First-principles data

crystal & symmetry & system & method & remark & result & experimental value \\
\hline
ordered Ta$_{0.5}$Nb$_{0.5}$P & Cm & neutral phosphorus vacancy (V$_{\mathrm{P}}$) (site 2 of 6), 36-atom simulation cell & DFT (r2SCAN) & - & mean outward shift of the defect site's first shell of neighbours 0.016 Å; largest shift of a host atom 0.059 Å & - \\
LaSi$_{2}$NbO$_{8}$ & I$\bar{4}$m2 & - & DFT (r2SCAN) & - & volume 11.9 Å³ per atom & - \\
FeNiHf2O6 & R3 & - & DFT-PBE & - & magnetic moment 0.60 μB per atom & - \\
Cd$_{2}$ZnSSe$_{2}$ & Cm & - & HSE06@PBE & - & calculated band gap 1.63 eV & - \\
orthorhombic AgMn3N & No. 21 & - & DFT-PBEsol & - & density of states within about 0.4 eV of the Fermi level 0.818 states/eV per atom; largest spin moment on one atom 2.495 μB & AgMn3N (Pm-3m): ordered moment 3.1 μB (powder, for Mn, 4.2 K, neutron diffraction) \\
ordered SrHf$_{0.5}$Zr$_{0.5}$O$_{3}$ & Pmna & neutral hafnium-on-zirconium antisite defect (Hf$_{\mathrm{Zr}}$), relative to the pure elements, supercell of 40 atoms & SevenNet-0 (machine-learned potential) & - & formation energy -0.80 eV & - \\
CaMg$_{3}$F$_{8}$ & Pm$\bar{3}$m & - & DFT (LDA) & - & volume 10.5 Å³ per atom & - \\
calcium magnesium silicide & F$\bar{4}$3m & - & DFT (LDA) & - & shear modulus (Hill average) 32.94 GPa; Young's modulus (Hill average) 80.33 GPa; energy of mixing from Mg2Si and Ca2Si in the Fm-3m structure -92.03 meV/atom; Poisson's ratio (Hill average) 0.220; longitudinal speed of sound in a polycrystal 6.619 km/s; transverse speed of sound in a polycrystal 3.967 km/s & - \\
GeBi2Te4 & R-3m & neutral Bi-on-Ge antisite, 28-atom cell, from the pure elements & SevenNet-0 (machine-learned potential) & doubtful: it includes the strain energy of another functional's geometry & formation energy -0.07 eV & - \\
ordered Ge$_{0.125}$Si$_{0.875}$ & C2/m & neutral silicon vacancy (V$_{\mathrm{Si}}$) (site 1 of 7), 32-atom simulation cell, Ge-rich chemical potentials & DFT-PBEsol & doubtful: the cell, or its vacuum, may be too small for this result & formation energy 2.90 eV & - \\
TiMoNi4 & C2/m & (110) surface, 7.5 Å film & DFT-PBE & - & density of states within about 0.2 eV of the Fermi level 0.938 states/eV per atom & - \\
ordered Ge$_{0.5}$Si$_{0.5}$O$_{2}$ & Cmmm & (0 1 0) slab, 15.3 Å slab & DFT-PBE & doubtful: it includes the strain energy of another functional's geometry & surface energy 0.91 J/m² & - \\
ZrCuInBi & P4/nmm & (100) surface, 4.2 Å film & PW91 & - & work function 4.41 eV & - \\
In$_{2}$Ga$_{2}$As$_{2}$BiSb & Pm & - & DFT (LDA) & - & volume 28.4 Å³ per atom & - \\
Td-tantalum iridium telluride & - & freestanding sheet, 1-layer slab & PBE+D3(BJ) & - & formation energy -0.19 eV per atom & - \\
hafnium carbide & P6$_{3}$mc & - & DFT-PBEsol & - & lattice constant a 3.780 Å; lattice constant c 9.238 Å; density 11.07 g/cm³; mean distance to the nearest neighbour 2.182 Å; shortest distance between two atoms 2.179 Å & HfC (rock salt, Fm-3m): density 12.67 g/cm³ (theoretical density) \\
In$_{2}$GaSeS$_{3}$ & P3m1 & antimony substituting for indium (Sb$_{\mathrm{In}}$) (6-fold site), 1 of 8 replaced & PET-OMat-S (machine-learned potential) & doubtful: it includes the strain energy of another functional's geometry & substitution energy 1.03 eV & - \\
ordered Sn$_{0.5}$Si$_{0.5}$O$_{2}$ & P$\bar{4}$2$_{1}$m & - & DFT-PBE & - & formation energy -2.02 eV per atom & - \\
Al$_{2}$H$_{3}$P$_{3}$O$_{9}$ & P6$_{3}$/m & nitrogen substituting for oxygen (N$_{\mathrm{O}}$) (2-fold site), 1 of 18 replaced & PBE+D3 & - & net spin moment of the cell 1 μB; largest spin moment on one atom 0.859 μB & - \\
La$_{2}$Cu$_{2}$Cd & Cmmm & (1 0 0) slab, 8.7 Å slab & DFT-PBE & - & work function 3.16 eV & - \\
WSTe & R3m & sheet, 1 layer & DFT (LDA) & doubtful & electron affinity 4.77 eV & - \\
ordered W$_{0.5}$Mo$_{0.5}$SeTe & P3m1 & neutral molybdenum vacancy (V$_{\mathrm{Mo}}$), relative to the pure elements, supercell of 24 atoms & PET-OMAD-S (machine-learned potential) & doubtful: it includes the strain energy of another functional's geometry & formation energy 3.34 eV & - \\
CdI2-type magnesium chloride & - & freestanding sheet, 4-layer stack & rVV10 & - & electron affinity 2.61 eV & - \\
PdGa$_{5}$ & I4/mcm & neutral palladium-on-gallium antisite defect (Pd$_{\mathrm{Ga}}$) (9-fold site), 48-atom simulation cell & DFT (r2SCAN) & - & density of states within about 0.4 eV of the Fermi level 0.269 states/eV per atom & - \\
ZrTa2Si6 & C222 & (001) surface, 6.7 Å film & DFT (r2SCAN) & - & density of states within about 0.2 eV of the Fermi level 0.804 states/eV per atom & - \\
β-Sn3N4 & P63/m & (0001) surface, 3.5 Å film & DFT-PBE & - & calculated band gap 1.15 eV & bulk Sn3N4 (γ, spinel, Fd-3m): band gap 1.55 eV \\
ordered Ga$_{0.25}$Sc$_{0.25}$Al$_{0.5}$N & Pm & - & PET-OMat-S (machine-learned potential) & - & bulk modulus 167 GPa & - \\
HfZrNbGeO$_{8}$ & P222 & - & revTPSS & doubtful & density of states within about 0.4 eV of the Fermi level 0.221 states/eV per atom & - \\
MoSeS & C2/m & sheet, 1 layer & HSE06@PBE & - & calculated band gap 2.19 eV & MoSeS (P3m1): optical gap 1.68 eV (film, 1 layer, photoluminescence) \\
diamond (carbon) & - & (1 1 1) slab, hydrogen-terminated film, 10.3 Å thick & r²SCAN+rVV10 & - & calculated band gap 3.09 eV & bulk C (diamond, Fd-3m): band gap 5.4 eV (0 K) \\
B2 SrCd & - & (1 1 0) slab, 16.9 Å slab & WC & - & density of states within about 0.2 eV of the Fermi level 0.885 states/eV per atom & - \\
Al2NP & R3m & neutral N vacancy, 28-atom cell & DFT-PBEsol & doubtful: the moment doesn't fit the electron count, so bands are partly filled on this k-mesh & calculated gap between filled and empty levels 0.000 eV & - \\